Computed values

We ran PBE on NiRu₂Si₆ (Immm, no. 71) and found that its ΔE_f is -0.36 eV per atom.
When aluminum incorporated on the germanium sublattice (next to 6 Ag and 3 Sc) in AgScGe (P31m, no. 157) (1/18 substitution) is calculated with r2SCAN, the energy of substitution is 0.27 eV.
We ran MACE-MPA-0 (machine-learned potential) on In2SbAs (P-4m2) and found that its average volume per atom is 32.9 Å³ per atom.
When a nanosheet of MgI₂O₆ (P3, no. 143) (1L) is calculated with revTPSS (remark: doubtful), the IP is 8.84 eV.
When VNb₂ScB₄ (Amm2, no. 38) is calculated with r2SCAN, the average volume per atom is 11.1 Å³ per atom.
When the (11-20) surface of wurtzite CdTe (P63mc) (11.5 Å film) is calculated with HSE06@PBE, the calculated bandgap is 2.20 eV. As measured, CdTe (P63mc) has a band gap of 1.47 eV (film, UV-Vis absorption).
We ran PBEsol on the Pb₄AuRh(100) surface (I422, no. 97) (t_film = 13.9 Å) and found that its electron work function is 3.80 eV.
When the TiHfSi₂(100) surface (Pmn2₁, no. 31) (t_film = 3.7 Å) is calculated with PBEsol, the density of states N(E) averaged over approximately E_F ± 0.2 eV is 0.726 states/eV per atom.
When Sn2GeSi2CN8 (Pm) is calculated with PBE0@PBE, the calculated bandgap is 2.97 eV.
We ran GW (G₀W₀@PBE) on otavite (cadmium carbonate) and found that its calculated bandgap is 4.90 eV.
We ran PBE on the InTi(110) surface (P4/mmm, no. 123) (t_film = 4.2 Å) and found that its density of states N(E) averaged over approximately E_F ± 0.2 eV is 2.175 states/eV per atom.
When a neutral oxygen interstitial in trigonal selenium (27 atoms per supercell, pure elements as reference) is calculated with PBE+D3(BJ) (remark: doubtful: it relaxed to a cell whose proportions differ from the given one's by over 8%), the ΔE_f is 0.22 eV.